Computed values

wolframite-type FeVO₄ (P2/c) / PBE0 (remark: not the ground state) / calculated largest Eg near the Fermi energy: 3.211 eV / calculated energy separation between the highest filled and lowest empty states: 3.211 eV / highest spin moment of any atom: 4.095 Bohr magnetons [measured: FeVO4 (P-1): ordered moment 4.51 μB (for Fe, the largest of three sites, along the ellipse's major axis, at 2 K, by neutron diffraction); FeVO4 (phase I, P-1): band gap 2.1 eV]
vysotskite (PdS) (P42/m), Mo substituting for Pd (site 3 of 3), 1 in 16 / HSE06 / calculated largest Eg near the Fermi energy: 0.266 eV / calculated energy separation between the highest filled and lowest empty states: 0.266 eV / M_tot per cell: 4 Bohr magnetons / highest spin moment of any atom: 2.651 Bohr magnetons [measured: undoped PdS (P42/m): band gap 1.6 eV]
rhombohedral Li₂PdTeO₆ (R3), neutral palladium monovacancy (V_Pd), 40-site supercell / HSE06 / calculated largest Eg near the Fermi energy: 2.822 eV / calculated energy separation between the highest filled and lowest empty states: 0.310 eV
thortveitite-type Sc₂Ge₂O₇ (C2/m), scandium-site lead (Pb_Sc), site fraction 1/6 / r²SCAN+rVV10 / calculated largest Eg near the Fermi energy: 3.324 eV / calculated energy separation between the highest filled and lowest empty states: 0.306 eV
trigonal ordered Si₀.₅Ge₀.₅ (P3m1), germanium-site antimony (Sb_Ge) (site 1 of 3), site fraction 1/12 / WC / calculated largest Eg near the Fermi energy: 0.371 eV / calculated energy separation between the highest filled and lowest empty states: 0.000 eV [measured: Si0.5Ge0.5 (alloy, amorphous): optical gap 1.43 eV (film, hydrogenated a-Si,Ge:H, about 50 at.% Ge, magnetron sputtered, Tauc plot)]
monoclinic VTaO₄ (vanadium tantalum oxide) (P2/c), neutral vanadium on the tantalum site, 24-site supercell / HISS (remark: doubtful) / calculated largest Eg near the Fermi energy: 2.353 eV
rhombohedral ordered SnGe₀.₅Si₁.₅N₄ (R3m), tin-site antimony (Sb_Sn) (4-fold site), site fraction 1/4 / r2SCAN / calculated largest Eg near the Fermi energy: 1.298 eV / calculated energy separation between the highest filled and lowest empty states: 0.000 eV
Zn₂SiO₄-V (Imma), silicon-site copper (Cu_Si), site fraction 1/4 / r²SCAN-L / calculated largest Eg near the Fermi energy: 2.097 eV / calculated energy separation between the highest filled and lowest empty states: 0.000 eV [measured: undoped Zn2SiO4 (willemite, R-3): band gap 5.4 eV]
NiTa2O6 (P42/mnm) / r2SCAN (remark: doubtful: two programs disagree under PBEsol) / calculated largest Eg near the Fermi energy: 2.353 eV / calculated energy separation between the highest filled and lowest empty states: 2.353 eV
orthorhombic Cs₄H₃Br (Pmmm), neutral cesium monovacancy (V_Cs) (site 1 of 3), 32-site supercell / HSE12 / calculated largest Eg near the Fermi energy: 3.556 eV / M_tot per cell: 1 Bohr magnetons / highest spin moment of any atom: 0.178 Bohr magnetons
cubic BaSnO3 (Pm-3m), Gd substituting for Ba, 12.5% Gd / HSE06 / calculated largest Eg near the Fermi energy: 2.600 eV / calculated energy separation between the highest filled and lowest empty states: 0.000 eV [measured: undoped BaSnO3 (perovskite, Pm-3m): band gap 3.1 eV]
rhombohedral PbBi₂S₄ (lead bismuth sulfide) (R-3m), neutral lead on the bismuth site (Pb_Bi), 28-site supercell / HSE06 / calculated largest Eg near the Fermi energy: 1.202 eV
rhombohedral CsNa₂Bi intermetallic (R-3m), neutral sodium monovacancy (V_Na), 32-site supercell / HSE06 / calculated largest Eg near the Fermi energy: 0.321 eV / calculated energy separation between the highest filled and lowest empty states: 0.000 eV
hexagonal NaLiTe (sodium lithium telluride) (P-62m), tellurium-site bismuth (Bi_Te) (next to 6 Li and 3 Na), site fraction 1/9 / DD-RSH-CAM / calculated largest Eg near the Fermi energy: 1.825 eV / M_tot per cell: 1 Bohr magnetons / highest spin moment of any atom: 0.321 Bohr magnetons
cubic Sc₂CrH₆ (scandium chromium hydride) (Fm-3m), chromium-site molybdenum (Mo_Cr), site fraction 1/4 / r²SCAN+rVV10 / calculated largest Eg near the Fermi energy: 0.752 eV / calculated energy separation between the highest filled and lowest empty states: 0.752 eV
rhombohedral ordered Rb₂S₀.₅Se₀.₅ (R-3m), rubidium-site cesium (Cs_Rb) (10-fold site), site fraction 1/16 / B3PW91 / calculated largest Eg near the Fermi energy: 3.254 eV / calculated energy separation between the highest filled and lowest empty states: 3.254 eV
LiNbO3-type LiTaO₃, tantalum-site aluminum (Al_Ta), site fraction 1/8 / DD-RSH-CAM (remark: doubtful) / calculated largest Eg near the Fermi energy: 2.406 eV [measured: undoped LiTaO3 (R3c): optical gap 4.64 eV (single crystal, optical absorption)]
CdGa2SiO6 (P-3m1) / HSE06 / calculated largest Eg near the Fermi energy: 2.060 eV / calculated energy separation between the highest filled and lowest empty states: 2.060 eV
orthorhombic Zr₂TiGeO₈ (Cmm2), neutral germanium on the zirconium site (Ge_Zr) (site 1 of 2), 24-site supercell / DD-RSH-CAM / calculated largest Eg near the Fermi energy: 4.838 eV / calculated energy separation between the highest filled and lowest empty states: 4.838 eV
chalcopyrite AgGaSe₂ / r2SCAN / calculated largest Eg near the Fermi energy: 0.843 eV / calculated energy separation between the highest filled and lowest empty states: 0.843 eV [measured: band gap 1.83 eV]
orthorhombic LaTaO₄, oxygen-site selenium (Se_O) (site 4 of 4), 12.5% Se-doped / HSE06 / calculated largest Eg near the Fermi energy: 2.928 eV / calculated energy separation between the highest filled and lowest empty states: 2.928 eV
Zn3Al2Sn3N8 (P-4) / r2SCAN / calculated largest Eg near the Fermi energy: 0.996 eV / calculated energy separation between the highest filled and lowest empty states: 0.996 eV
delafossite ScCuO₂ (R-3m), scandium-site titanium (Ti_Sc), site fraction 1/13 / HISS (remark: doubtful) / calculated largest Eg near the Fermi energy: 3.502 eV [measured: undoped ScCuO2 (3-layer polytype, R-3m): optical gap 3.88 eV (powder, UV-vis absorption spectra)]
triclinic Pb₆STe₅ (P-1), lead-site gallium (Ga_Pb) (next to 1 S and 5 Te), site fraction 1/12 / r2SCAN / calculated largest Eg near the Fermi energy: 0.415 eV / calculated energy separation between the highest filled and lowest empty states: 0.000 eV
rhombohedral K₂SrBe₂F₈ (potassium strontium beryllium fluoride) (R-3m), beryllium-site gallium (Ga_Be), site fraction 1/8 / HISS / calculated largest Eg near the Fermi energy: 6.081 eV / calculated energy separation between the highest filled and lowest empty states: 2.772 eV / M_tot per cell: 1 Bohr magnetons
Ga4Al2N5P (R3) / HSE06 / calculated largest Eg near the Fermi energy: 3.024 eV / calculated energy separation between the highest filled and lowest empty states: 3.024 eV
orthorhombic Mg₂Cd₄SeTe₅ (Pmm2), neutral magnesium monovacancy (V_Mg) (site 1 of 2), 24-site supercell / DD-r²SCANH (remark: doubtful: the moment doesn't fit the electron count, so bands are partly filled on this k-mesh) / calculated largest Eg near the Fermi energy: 1.366 eV / calculated energy separation between the highest filled and lowest empty states: 0.000 eV / M_tot per cell: 1.25 Bohr magnetons / highest spin moment of any atom: 0.221 Bohr magnetons
triclinic ordered GaTe₀.₃₇₅S₀.₆₂₅ (P1), sulfur-site phosphorus (P_S) (site 4 of 5), site fraction 1/10 / HSE06+D3(BJ) / calculated largest Eg near the Fermi energy: 0.867 eV / calculated energy separation between the highest filled and lowest empty states: 0.000 eV
GaAlSe₃ (gallium aluminum selenide), atomically thin sheet / HISS / calculated largest Eg near the Fermi energy: 3.297 eV / calculated energy separation between the highest filled and lowest empty states: 3.297 eV
Sn3Ge3STe5 (P1) / r2SCAN / calculated largest Eg near the Fermi energy: 0.366 eV / calculated energy separation between the highest filled and lowest empty states: 0.366 eV
orthorhombic In₅GaP₃As₃ (Pmm2), phosphorus-site tellurium (Te_P) (site 3 of 3), site fraction 1/6 / TM / calculated largest Eg near the Fermi energy: 0.213 eV / calculated energy separation between the highest filled and lowest empty states: 0.000 eV
monoclinic K₆Pt₃Ge₂C₁₆N₁₈ (C2/m), pair arrangement: intermediate / HSE06 / calculated largest Eg near the Fermi energy: 3.589 eV / calculated energy separation between the highest filled and lowest empty states: 3.589 eV / pair interaction energy (negative = attractive): -3.166 eV